First-principles data

* K2UZrO6 [Fm-3m]: HSE06 hybrid DFT calculated lowest direct bandgap 3.87 eV, calculated E<sub>gap</sub> with SO coupling 3.57 eV, calculated lowest direct bandgap including spin-orbit interaction 3.64 eV
* orthorhombic B1 H7 N2 [Pbcn, No. 60]: HSE06 hybrid DFT calculated lowest direct bandgap 7.30 eV, calculated E<sub>gap</sub> with SO coupling 7.30 eV
* trigonal Cl6 In1 Li1 U1 [P-31c, No. 163]: HSE06 hybrid DFT calculated lowest direct bandgap 2.80 eV
* orthorhombic Cs1 I1 O3 [Pmn2<sub>1</sub>, No. 31]: HSE06 hybrid DFT calculated lowest direct bandgap 4.23 eV, calculated E<sub>gap</sub> with SO coupling 4.15 eV, calculated lowest direct bandgap including spin-orbit interaction 4.15 eV [measured: Cs1 I1 O3 (R3m): band gap 4.2 eV (powder)]
* tetragonal Cs1 F4 Pb1 Tl1 [I4mm, No. 107]: r2SCAN meta-GGA calculated lowest direct bandgap 3.35 eV, calculated E<sub>gap</sub> with SO coupling 2.94 eV
* orthorhombic C<sub>16</sub>H<sub>16</sub>O<sub>7</sub> [Fdd2, No. 43]: HSE06 hybrid DFT calculated lowest direct bandgap 5.80 eV, calculated E<sub>gap</sub> with SO coupling 5.80 eV
* orthorhombic F1 O3 V2 [Amm2, No. 38]: HSE06 hybrid DFT calculated lowest direct bandgap 2.10 eV
* Rb2SnI6 [Fm-3m]: HSE06 hybrid DFT calculated lowest direct bandgap 0.68 eV, calculated E<sub>gap</sub> with SO coupling 0.54 eV, calculated lowest direct bandgap including spin-orbit interaction 0.54 eV